Simulation summary

RPBE predicts that a (11-20)-oriented surface of GeS [R3m, No. 160] (7.5 Å film) has an ionization potential of 4.8 eV. In experiments on GeS (orthorhombic (GeS-type, Pnma)), the ionisation energy is 5.7 eV (photoemission).
PBE0@PBE predicts that a neutral Mg antisite on the Zn site (site 2 of 2) in MgCdZn4O6 [P2/m, No. 10] (24-atom cell) has a calculated largest gap near EF of 3.314 eV and a calculated E_LUMO − E_HOMO of 3.314 eV.